{"compound": "Rb2TcBr2I4", "space_group": "C2/m", "system": "(001) surface, 18.9 Å film", "method": "HSE06 hybrid DFT", "remark": "doubtful: it includes the strain energy of another functional's geometry", "specific surface energy [J m⁻²]": 0.05}
{"compound": "FeCo5Pd2", "space_group": "P3m1", "method": "EAM (force field)", "minimum optical phonon frequency ω_min at the Γ point (imaginary modes negative) [cm^-1]": 42.57}
{"compound": "scandium titanium indium oxide Sc2TiInO", "space_group": "P4/mmm", "system": "point defect Sn_Ti, substituted fraction x = 1/6", "method": "DFT (PBEsol)", "substitution energy E_sub [eV]": 1.31}
{"compound": "strontium vanadium oxide Sr3V2O8", "space_group": "C2", "method": "rMS-RPBEl", "remark": "doubtful: it includes the strain energy of another functional's geometry", "E_form [eV/atom]": -2.71}
{"compound": "Al4 As1 P1 Sb2", "space_group": "Cm", "system": "(010) facet, 6.2 Å thick film", "method": "DFT (PBEsol)", "E_vac − E_CBM [eV]": 5.13}
{"compound": "Bi1 Ca4 N1 Se1", "space_group": "Cmcm", "system": "neutral point defect H_i, 28-atom cell, μ_i = μ_i(pure element)", "method": "PET-MAD-S 1.6+D3(BJ) (machine-learned potential)", "E_f [eV]": 0.38}
{"compound": "cesium sodium thallium antimonide CsNaTlSb", "space_group": "R3m", "method": "HSE06 hybrid DFT", "unit-cell parameter a [Å]": 5.221, "c lattice constant [Å]": 20.57, "theoretical density [g cm⁻³]": 4.946, "average nearest-neighbor distance [Å]": 3.327, "mean interatomic distance between antimony and its 6 nearest neighbouring atoms [Å]": 3.189}
{"compound": "lanthanum gold aluminum silicide La3AuAl3Si2", "space_group": "P31m", "system": "neutral point defect V_Al, 27-atom cell, μ_i = μ_i(pure element)", "method": "PET-OMAD-S (machine-learned potential)", "E_f [eV]": 0.40}
{"compound": "1T-HfS2", "system": "point defect Cr_Hf, substituted fraction x = 1/9", "method": "DD-r2SCANH", "remark": "doubtful: the moment doesn't fit the electron count, so bands are partly filled on this k-mesh", "computed largest E_g near the Fermi energy [eV]": 1.563, "computed HOMO-LUMO energy gap ΔE_HL [eV]": 0.000, "total magnetic moment per cell [μ_B]": 2.25, "maximum spin magnetic moment on a single atom [μ_B]": 3.056, "measured": "undoped HfS2 (P-3m1): band gap = 1.7 eV"}
{"compound": "strontium tin sulfide SrSnS2", "space_group": "Cm", "method": "HSE06 hybrid DFT", "computed bandgap [eV]": 0.83}
{"compound": "zirconium platinum germanide Zr2PtGe", "space_group": "P21/m", "system": "(010) facet, 3.9 Å thick film", "method": "r2SCAN+SOC", "vacuum work function [eV]": 3.82}
{"compound": "ordered Ge0.3Si0.7", "space_group": "I-4m2", "system": "point defect Ga_Ge (next to 4 Ge), substituted fraction x = 1/9", "method": "r2SCAN meta-GGA", "unit-cell parameter a [Å]": 3.882, "c lattice constant [Å]": 27.74, "mean distance between the dopant and its 4 nearest neighbours [Å]": 2.421, "atomic volume change ΔΩ/Ω_0 [%]": 0.065}
{"compound": "CaMgS2", "space_group": "Cmcm", "system": "(001) surface, 13.7 Å film", "method": "SG4", "ionization energy [eV]": 4.97}
{"compound": "A15 Cr3Ir", "system": "point defect Mg_Ir, 25% Mg substitution", "method": "AM05", "density of states within about 0.4 eV of the Fermi energy [states/eV per atom]": 1.181}
{"compound": "Mg1 Pb2 S1 Se2", "space_group": "P3m1", "method": "HSE06 hybrid DFT", "computed largest E_g near the Fermi energy [eV]": 0.803, "computed HOMO-LUMO energy gap ΔE_HL [eV]": 0.803}
{"compound": "In4S3Se3", "space_group": "C2", "system": "(100) surface, 19.6 Å film", "method": "HSE06 hybrid DFT", "computed direct band gap [eV]": 1.072}
{"compound": "scandium copper zinc silicide Sc3CuZn3Si2", "space_group": "P31m", "method": "r2SCAN meta-GGA", "density of states within about 0.4 eV of the Fermi energy [states/eV per atom]": 0.282}
{"compound": "SrLa2Ni9 intermetallic", "space_group": "R-3m", "system": "neutral point defect V_Ni (site 2 of 3), supercell of 36 atoms", "method": "HSE06 hybrid DFT", "remark": "doubtful: the average over energy may be far from the value at the Fermi level itself, and can even change the other way", "density of states within about 0.4 eV of the Fermi energy [states/eV per atom]": 0.347}
{"compound": "HfPtPd2 intermetallic", "space_group": "I4/mmm", "method": "HSE12s", "density of states within about 0.2 eV of the Fermi energy [states/eV per atom]": 0.291, "mean Fermi speed [10⁵ m/s]": 6.853}
{"compound": "Ga3 In3 S1 Se5", "system": "point defect Zn_Ga (next to 1 In, 2 S and 1 Se) in a sheet, substituted fraction x = 1/9", "method": "BEEF-vdW", "computed largest E_g near the Fermi energy [eV]": 1.124, "computed HOMO-LUMO energy gap ΔE_HL [eV]": 0.205}
{"compound": "CoNi2Cu5 intermetallic", "space_group": "Pm", "system": "neutral point defect V_Cu (next to 10 Cu and 2 Ni), 32-atom cell, μ_i = μ_i(pure element)", "method": "DFT (PBEsol)", "E_f [eV]": 1.39}
{"compound": "SbVS4", "space_group": "P2/m", "system": "sheet, 1 layer", "method": "r2SCAN+D3(BJ)", "vacuum work function [eV]": 5.76}
{"compound": "double perovskite Ba2InTaO6", "system": "point defect Lu_Ba, substituted fraction x = 1/8", "method": "SevenNet-l3i5+D3(BJ) (machine-learned potential)", "substitution energy E_sub [eV]": 0.67}
{"compound": "Mo2 S4 Te2 W1", "space_group": "Cm", "system": "nanosheet, 2-layer-thick film", "method": "HSE06+D3", "computed bandgap [eV]": 1.75}
{"compound": "hafnium niobium titanium carbide Hf2Nb2TiC5", "space_group": "R3m", "system": "neutral point defect V_Nb (site 1 of 2), supercell of 40 atoms", "method": "HSE06 hybrid DFT", "density of states within about 0.4 eV of the Fermi energy [states/eV per atom]": 0.211}
{"compound": "Al3B5P5As3", "space_group": "P3m1", "system": "Ti substituting for Al (site 2 of 3), 1 in 9", "method": "r2SCAN meta-GGA", "remark": "doubtful: the moment doesn't fit the electron count, so bands are partly filled on this k-mesh", "computed HOMO-LUMO energy gap ΔE_HL [eV]": 0.000}
{"compound": "Zr2Ti2C3", "space_group": "C2/m", "system": "(010) surface, 6.5 Å film", "method": "DFT (PBEsol)", "vacuum work function [eV]": 3.23}
{"compound": "Ag2 As1 Na1 O4", "space_group": "I-42m", "method": "DD-r2SCANH", "computed largest E_g near the Fermi energy [eV]": 3.341, "computed HOMO-LUMO energy gap ΔE_HL [eV]": 3.341}
{"compound": "ScCu5 intermetallic", "space_group": "P6/mmm", "method": "HISS", "density of states within about 0.4 eV of the Fermi energy [states/eV per atom]": 0.370}
{"compound": "PtAu3In2 intermetallic", "space_group": "C2/m", "method": "DFT (PBEsol)", "density of states within about 0.4 eV of the Fermi energy [states/eV per atom]": 0.321}
{"compound": "Pb2CdSn2S5", "space_group": "R-3m", "system": "(11-20) surface, 8.1 Å film", "method": "r2SCAN meta-GGA", "specific surface energy [J m⁻²]": 0.17}
{"compound": "A-type Y2O3", "space_group": "P-3m1", "system": "P substituting for O (6-fold site), 1 in 18", "method": "DFT (PBEsol)", "total magnetic moment per cell [μ_B]": 1}